First-principles data

Compound & Space group & System & Method & Remark & Result & experiment \\
\hline
cubic intermetallic LaAg2 & Fd-3m, #227 & - & TPSS & doubtful: it includes the strain energy of another functional's geometry & ΔEf -0.15 eV atom⁻¹ & - \\
trigonal HfTi2N3 (hafnium titanium nitride) & P-3m1, #164 & - & PET-MAD-S 1.6 (machine-learned potential) & - & volume per atom 10.3 A^3/atom & - \\
trigonal ordered Ga0.25Al0.75N & P3m1, #156 & In substitutional on Ga (In_Ga), substitution level 1/4 & PET-OMat-S (machine-learned potential) & - & substitution energy E_sub 1.84 eV & - \\
rhombohedral ScGaIn2O6 (scandium gallium indium oxide) & R3, #146 & - & DFT-LDA & - & calculated energy band gap 2.10 eV & - \\
monoclinic Hf3ZrGe2Si6 & C2, #5 & - & GGA-PBEsol & - & volume per atom 16.3 A^3/atom & - \\
CdCrTe2 & R3m & (010) surface, 8.9 Å film & GGA-PBE & - & electronic density of states near the Fermi level (within about 0.2 eV) 0.265 states/eV per atom; spin polarization around the Fermi energy 67.30 %; maximum atom-resolved spin moment 4.177 Bohr magnetons & - \\
orthorhombic InGaAlAs3 (indium gallium aluminum arsenide) & Imm2, #44 & (100) facet, film 6.2 angstroms in thickness & HSE & - & calculated lowest direct band-gap energy E_dir 1.384 eV & - \\
trigonal Na3Cl2I & P-3m1, #164 & neutral vacant Cl site (Va_Cl), calculated in a cell of 24 atoms & HSE & - & calculated largest energy gap near the Fermi level 2.241 eV; calculated electronic gap between occupied and empty levels 0.422 eV; total spin moment per cell 1 Bohr magnetons; maximum atom-resolved spin moment 0.012 Bohr magnetons & - \\
InAlN2 & R3m & (11-20) surface, 5.0 Å film & HSE06@PBE & - & CBM depth below vacuum 4.20 eV & - \\
rhombohedral intermetallic RuRh & R-3m, #166 & - & GGA-PBE & - & volume per atom 13.9 A^3/atom & - \\
rhombohedral intermetallic LiMg2(10-10) surface & R32, #155 & film 4.7 angstroms in thickness & GGA-PBE & - & work function Φ 3.29 eV & - \\
monoclinic yttrium niobate & P2/c, #13 & - & GGA-PBE & - & volume per atom 12.5 A^3/atom & YNbO4 (C2/c): volume = 12.22 Å³/atom (diffraction) \\